Calculations on the (103) surface plane of strontium nickel copper phosphide (SrNiCuP₂) [I-4m2] (spin-unpolarized) with DFT (r2SCAN) yield a specific surface energy of 0.69 J/m^2. Calculations on AlInMgO₈Zn₄ [Pm] (temperature: 300, carriers: electrons, doping: 19) with DFT (r2SCAN) yield an AMSET n-type PF_best/PF_worst at 300 K and the optimal doping for the best axis of 3.3, a peak n-type ZT at 300 K with an assumed lattice thermal conductivity of 0.07, an electron deformation potential of 4.5 eV, a high-frequency dielectric constant used as input to AMSET of 3.8, an ε_static as supplied to AMSET of 9.4 and an effective polar optical phonon energy of 61 meV. In experiments on SnO2 (P42/mnm), the volume is 11.92 Å³/atom (diffraction). With PBE0, we obtain for tin oxide (SnO₂) [Pnma] (spin-unpolarized) a V/N of 13.2 Å³/atom. Calculations on the Ti-Ta-Re compound TiTaRe₂ [P3m1] with r2SCAN, with independent particles yield a k_film(365 nm) of 3.31 and a n (film, λ = 365 nm) of 3.19. Calculations on the (100) surface of TlSb2I3 [C2/m] with r2SCAN+rVV10 yield an ionization energy of 5.33 eV. Calculations on copper beryllium oxide (Cu₂Be₄O₅) [C2] with r2SCAN+U yield a net magnetic moment μ of 0.00 Bohr magnetons per atom. Calculations on scandium titanium nitride (ScTiN₂) [Fd-3m] with r2SCAN, from the optical spectrum yield an intraband plasma frequency of 5.04 eV. With r2SCAN+rVV10, we obtain for HgS₄SiSr [Pnn2] a bulk modulus B0 of 42 GPa. With DFT (r2SCAN), we obtain for W [Im-3m] a width of the photon-energy range with indefinite permittivity of 0.00 eV, a C* of 3, a CIELAB lightness of 79, an a* (CIE 1976 L*a*b*) of -2, a b* color value (+ yellow, − blue) of 3 and a minimum principal-axis plasma energy ħω_p,min of 7.52 eV. With Boltzmann equation in r2SCAN, we obtain for FGe₄Na₅O₁₆Pr₄ [I-4] a proportion of κL due to wave-like phonon tunnelling at 300 K (Boltzmann equation, r2SCAN) of 41.16 %, a r2SCAN anisotropy ratio (max/min) of the lattice thermal conductivity κL at 300 K of 1.4, a lattice thermal conductivity along the least conductive direction at 300 K (r2SCAN) of 1.04 W/m·K, a mean relative phonon linewidth at 300 K (r2SCAN) of 4.9 % and a BTE-calculated mean phonon thermal conductivity κph at 300 K using the r²SCAN functional of 1.18 W/m·K. With DFT (r2SCAN), we obtain for the Co-Ni-Zn compound Co₂Ni₆Zn [Immm] a formation energy from the elements of -0.02 eV/atom. With DFT (r2SCAN), we obtain for Al₈Li₄N₁₆Nb₃V [P2₁] a net magnetic moment μ of 0.00 Bohr magnetons per atom. With DFT (r2SCAN), we obtain for half-Heusler HfCoSb [F-43m] a density of 10.89 g/cm³, a signed distance to the hull of all other phases (positive above) of -258 meV/atom and a cohesive energy of the solid of 5.24 eV/atom. Calculations on LiTaSF4 [Imm2] with r2SCANh yield a V/N of 16.2 Å³/atom. Calculations on the (001) surface of HfTiN2 [I41/amd] with DFT (PBEsol) yield a workfunction of 2.56 eV. Calculations on TlHg3Cd3SnAs3Se12 [P1] with r2SCAN+rVV10 yield a phonon thermal conductivity κph in the direction where it is highest, from the Boltzmann equation with r2SCAN at 300 K of 0.27 W/m·K.